Calculated properties

| Compound | Symmetry | System | Method | Remark | Result | measured |
|---|---|---|---|---|---|---|
| YCa3NP2 | Immm | - | QSGW | - | theoretical direct gap Eg,dir 2.174 eV | - |
| Ta2Li2SeTe3 | P3m1 | - | r²SCAN | - | theoretical direct gap Eg,dir 0.786 eV | - |
| MgTlAlTe4 | I-4 | - | PBE0 | - | theoretical direct gap Eg,dir 2.117 eV | - |
| MgHg2Zn3Te6 | P3m1 | -2.4% biaxial strain in the (10-10) plane | HSE | - | theoretical direct gap Eg,dir 1.142 eV; hole effective mass mh* harmonically averaged over directions 0.256 m_e; elastic strain energy 9.027 meV atom⁻¹; mean in-plane normal stress in the tension-positive convention -1.863 GPa | - |
| Bi3PS3Te3 | Pm | - | rev-vdW-DF2 | - | theoretical direct gap Eg,dir 0.151 eV | - |
| InAuGeS4 | I-4 | - | GAM | - | theoretical direct gap Eg,dir 1.387 eV | - |
| ScCuSeTe | R3m | -1.5% uniaxial strain parallel to [11-20] | HSE | - | theoretical direct gap Eg,dir 1.569 eV | - |
| Cu3AsS4 | I-42m | under 6 GPa | HSE | - | theoretical direct gap Eg,dir 1.164 eV | Cu3AsS4 (I-42m) at ambient pressure: band gap 1.2 eV |
| ordered Zr0.75Ti0.25O2 | P-43m | biaxially strained by -2.4% in the (001) plane | HSE | - | theoretical direct gap Eg,dir 5.271 eV; elastic strain energy 19.24 meV atom⁻¹; mean in-plane normal stress in the tension-positive convention -11.91 GPa | - |
| K3Cl2Br | P-3m1 | - | HSE06@PBE | - | theoretical direct gap Eg,dir 5.810 eV | - |
| InAsS3Se | P1 | with the lattice vectors of InPS3Se | DD-RSH-CAM | - | theoretical direct gap Eg,dir 3.430 eV | - |
| Ge3Si | C2/m | - | HSE06@PBE | - | theoretical direct gap Eg,dir 1.066 eV | - |
| NaBe4As3 | P4/mmm | - | LDA | doubtful: the gap is so narrow that the bands may be crossed or inverted | theoretical direct gap Eg,dir 0.990 eV | - |
| C16H30Si2 | P-1 | under 1.5 GPa | sX-LDA | - | theoretical direct gap Eg,dir 4.409 eV | - |
| HfSn3O8 | C222 | - | DD-RSH-CAM | - | theoretical direct gap Eg,dir 5.881 eV | - |
| B1 CaO | - | +2.4% uniaxial strain parallel to [110] | PBE0 | - | theoretical direct gap Eg,dir 6.391 eV | unstrained CaO (NaCl type, Fm-3m): smallest direct gap 6.88 eV (single crystal, 2 K, direct gap at X point) |
| GaBN2 | P-4m2 | +1% uniaxial strain parallel to [110] | HSE | - | theoretical direct gap Eg,dir 4.819 eV; elastic strain energy 0.889 meV atom⁻¹; uniaxial normal stress (compression negative) 3.534 GPa | - |
| rocksalt AlN | - | -3% uniaxial strain parallel to [110] | HSE12 | - | theoretical direct gap Eg,dir 8.121 eV; hole effective mass mh* harmonically averaged over directions 0.555 m_e; elastic strain energy 15.13 meV atom⁻¹; uniaxial normal stress (compression negative) -20.39 GPa | AlN (F-43m): smallest direct gap 5.93 eV (film, spectroscopic ellipsometry) |
| KTlZn2As2 | P-3m1 | on the lattice of KTlZn2P2 | vdW-DF-cx | - | theoretical direct gap Eg,dir 0.845 eV | - |
| SnGe4Si7 | P3m1 | biaxially strained by +3% in the (0001) plane | B1WC | - | theoretical direct gap Eg,dir 0.580 eV | - |
| C4H10N4S2 | P21/c | - | HSE06+D3 | - | theoretical direct gap Eg,dir 4.870 eV; hole effective mass mh* harmonically averaged over directions 2.208 m_e | - |
| Ga3In5Se7S | P3m1 | biaxially strained by +1.6% in the (0001) plane | HSE06+D3 | - | theoretical direct gap Eg,dir 1.030 eV; elastic strain energy 3.765 meV atom⁻¹; mean in-plane normal stress in the tension-positive convention 1.398 GPa | - |
| Hf2In2O7 | C2/m | with the lattice vectors of Ga2Hf2O7 | HSE | - | theoretical direct gap Eg,dir 3.261 eV | - |
| SnSe2 | Fd-3m | - | HSE | - | theoretical direct gap Eg,dir 1.224 eV | SnSe2 (phase not stated): smallest direct gap 1.97 eV (single crystal, 77 K, allowed direct transitions, n-type, optical absorption) |
| CuPS3 | P42/mnm | under 3 GPa | GLLB-SC | - | theoretical direct gap Eg,dir 2.741 eV | CuPS3 (P42/mnm) at ambient pressure: band gap 2.2 eV (298 K, UV-vis diffuse reflectance) |
| Sc6AsN5 | P31m | ε_biax = +1% in the (0001) plane, all other strains zero | LDA | doubtful: it relaxed to a cell whose proportions differ from the given one's by over 8% | theoretical direct gap Eg,dir 1.704 eV | - |
| CdK4Cl6 | R-3c | biaxially strained by +3% in the (0001) plane | evGW0@r²SCAN | - | theoretical direct gap Eg,dir 7.315 eV | - |
| Cu2NaKRb2As2 | Pm | - | TASK | - | theoretical direct gap Eg,dir 1.841 eV | - |
| β-WO3 | Pbcn | +3.6% uniaxial strain parallel to [001] | PBEsol0 | - | theoretical direct gap Eg,dir 3.456 eV | unstrained WO3 (P21/c): smallest direct gap 3.5 eV (direct optical gap, photoelectrochemical) |
| CaCdOS | P63mc | - | HSE | - | theoretical direct gap Eg,dir 2.896 eV | - |
| VOBr3 | Aem2 | - | r²SCAN | - | theoretical direct gap Eg,dir 2.331 eV | - |
| SiCl4 | I-43m | - | TASK | - | theoretical direct gap Eg,dir 8.004 eV | - |